Calculated properties

Pd<sub>6</sub>Cu<sub>2</sub>Ag (space group #187)
functional: DFT-r2SCAN
V/N: 15 A^3/atom

Ca<sub>4</sub>PbSn (space group #123)
functional: DFT-r2SCAN
V/N: 36 A^3/atom

C<sub>7</sub>H<sub>12</sub>N<sub>2</sub>O<sub>3</sub> (space group #2)
functional: r²SCAN+rVV10
V/N: 8 A^3/atom
measured: volume = 8.86 Å³/atom (173 K, diffraction)

Au<sub>2</sub>ZrTe<sub>3</sub> (space group #11)
functional: r²SCAN+rVV10
V/N: 27 A^3/atom

Hf<sub>6</sub>Ni<sub>2</sub>S (space group #12)
functional: DFT-r2SCAN
V/N: 19 A^3/atom

RhCu<sub>2</sub>Zn<sub>3</sub> (space group #65)
functional: DFT-r2SCAN
V/N: 13 A^3/atom

SrScH<sub>5</sub> (space group #15)
functional: DFT-r2SCAN
V/N: 11 A^3/atom

CoPtSnO<sub>6</sub> (space group #102)
functional: r²SCAN+U
V/N: 11 A^3/atom

Tl<sub>2</sub>NpCl<sub>6</sub> (space group #14)
functional: r²SCAN+rVV10
V/N: 30 A^3/atom

TiMo2Si6 (space group C222)
functional: DFT-r2SCAN
V/N: 14 A^3/atom

K<sub>3</sub>Li<sub>2</sub>VF<sub>8</sub> (space group #164)
functional: r²SCAN+U
V/N: 14 A^3/atom

VNi<sub>2</sub>Ir<sub>8</sub> (space group #12)
functional: DFT-r2SCAN
V/N: 13 A^3/atom